compound  symmetry  method  result  experiment
Al6Ni5  #71  DFT-r2SCAN  lattice constant a 3.999 Å; lattice constant b 5.760 Å; lattice constant c 11.93 Å; density 5.505 g/cm³; mean distance to the nearest neighbour 2.451 Å; shortest distance from Ni to its first shell of neighbours 2.430 Å  -
C2H7N3O2  #2  HSE06+D3  lattice constant a 4.266 Å; lattice constant b 6.253 Å; lattice constant c 8.490 Å; density 1.606 g/cm³; mean distance to the nearest neighbour 1.125 Å; shortest distance from N to its first shell of neighbours 1.029 Å  a = 4.345, b = 6.295, c = 8.543 Å (single crystal, 293 K, single-crystal X-ray diffraction, on the paper's own axes)
Rb3NbSeTe3  R3m  DFT-r2SCAN  lattice constant a 12.62 Å; lattice constant c 7.334 Å; density 3.992 g/cm³; mean distance to the nearest neighbour 2.850 Å  -
Co3Fe4  #139  DFT-PBEsol  lattice constant a 2.798 Å; lattice constant c 19.64 Å; density 8.645 g/cm³; mean distance to the nearest neighbour 2.423 Å  -